With SCAN, we obtain for In4AlP2Sb3 (Imm2) (+1% biaxial strain in the (001) plane) (remark: doubtful: the gap is so narrow that the bands may be crossed or inverted) a theoretical E_g^dir of 0.070 eV.
With GW (G0W0@LDA), we obtain for tetragonal BaTiO3 ([001] axis strained uniaxially by -1.5%) a theoretical E_g^dir of 3.874 eV. Experiment gives unstrained BaTiO3 (P4mm) a smallest direct gap of 3.05 eV (298 K, optical absorption).
Calculations on SrTiO3 (P4mm) with HSE06 yield a theoretical E_g^dir of 3.804 eV. When SrTiO3 (cubic perovskite) is measured, the smallest direct gap is 3.75 eV (298 K, Gamma-Gamma).
With r2SCAN, we obtain for ZrPb2O6 (C222) (at 1.5 GPa) a theoretical E_g^dir of 2.205 eV.
With GLLB-SC, we obtain for Sr2MgGe2O7 (P-421m) (-0.5% uniaxial strain along [001]) a theoretical E_g^dir of 7.186 eV.
Calculations on ZrTiO4 (Pnc2) with HSE06 yield a theoretical E_g^dir of 4.804 eV. Experimentally, ZrTiO4 (alloy, Pbcn) has a band gap of 3.65 eV (diffuse reflectance at room temperature).
Calculations on Na2Bi2SO3 (Imm2) with HSEsol yield a theoretical E_g^dir of 2.144 eV.
With r2SCAN+rVV10, we obtain for Bi2AlGaO6 (R3) a theoretical E_g^dir of 3.572 eV.
Calculations on Ge3Si3N8 (Pm) (-3% uniaxial strain along [001], other dimensions held) with PBE0@PBE yield a theoretical E_g^dir of 5.943 eV.
Calculations on Al7PAs6 (R3) with PBE0 yield a theoretical E_g^dir of 3.429 eV.
Calculations on Ga4Se3S (P3m1) with HSE06@PBE yield a theoretical E_g^dir of 1.677 eV.
Calculations on wurtzite ZnS (P63mc) with GW (G0W0@PBE) yield a theoretical E_g^dir of 3.437 eV. Measurements on ZnS (P63mc) find a band gap of 3.91 eV (2H, 2 K, gap at Gamma).
With HSE03, we obtain for AlB3N4 (Imm2) a theoretical E_g^dir of 3.985 eV.
With HSE06@PBE, we obtain for LuNbO4 (P2/c) a theoretical E_g^dir of 5.698 eV.
Calculations on Al4PAs2Sb (P3m1) with PBE yield a theoretical E_g^dir of 0.441 eV.
Calculations on Sc3InN4 (C2/m) with LAK yield a theoretical E_g^dir of 1.986 eV.
With PBEsol, we obtain for wurtzite MgTe (P63mc) (+3% biaxial strain in the (10-10) plane) a theoretical E_g^dir of 1.945 eV. Measurements on unstrained MgTe (β, wurtzite, P63mc) find a band gap of 3.49 eV (direct).
With PBE+D2, we obtain for Ge4N4OS (Cm) (+2% uniaxial strain along [010]) a theoretical E_g^dir of 2.668 eV.
Calculations on Ga4Al2P3Sb3 (P-4m2) ([110] axis strained uniaxially by -2.4%) with HSE06@PBE yield a theoretical E_g^dir of 0.810 eV.
Calculations on Pb2ZrTiO6 (I4mm) (+1% biaxial strain parallel to (100)) with PBEsol yield a theoretical E_g^dir of 2.523 eV.
With HSE06+D3(BJ), we obtain for rhombohedral Al4C3 (R-3m) a theoretical E_g^dir of 2.938 eV.
Calculations on rhombohedral SbI3 (+0.5% biaxial strain parallel to (0001)) with r2SCAN yield a theoretical E_g^dir of 2.228 eV. Measurements on unstrained SbI3 (R-3) find a band gap of 2.2 eV.
Calculations on berthierite (FeSb2S4) (Pnma) (at 8 GPa) with HSEsol yield a theoretical E_g^dir of 1.655 eV.
Calculations on LiHgPO4 (Pnma) (with the lattice vectors of LiCdPO4) with PBEsol yield a theoretical E_g^dir of 1.664 eV.
With PBE0@PBE, we obtain for SiGe (Pmm2) a theoretical E_g^dir of 1.807 eV.
With HSE06@PBE, we obtain for tetragonal WO3 (P4/ncc) a theoretical E_g^dir of 2.636 eV. As measured, WO3 (P21/c) has a smallest direct gap of 3.5 eV (direct optical gap, photoelectrochemical).
With PBE0@PBE, we obtain for HfO2 (Pca21) a theoretical E_g^dir of 7.314 eV. In the lab, HfO2 (phase not stated) shows a smallest direct gap of 5.9 eV.
With PBEsol, we obtain for InGaN2 (P3m1) ([1-100] axis strained uniaxially by +1.5%) a theoretical E_g^dir of 0.254 eV. Experiment gives In0.5Ga0.5N (alloy, wurtzite, P63mc) a band gap of 1.75 eV (film, 295 K, optical absorption).
Calculations on BaC2 (I4/mmm) (with the lattice vectors of SrC2) with HSE06@PBE yield a theoretical E_g^dir of 2.646 eV.
With SCAN, we obtain for Ba2ZrTiO6 (P4/mmm) (-2% uniaxial strain along [110]) a theoretical E_g^dir of 2.413 eV.
With HSE06, we obtain for TiZr3O8 (P2/m) a theoretical E_g^dir of 4.066 eV.
Calculations on HgBr (I4/mmm) with optB88-vdW yield a theoretical E_g^dir of 2.491 eV.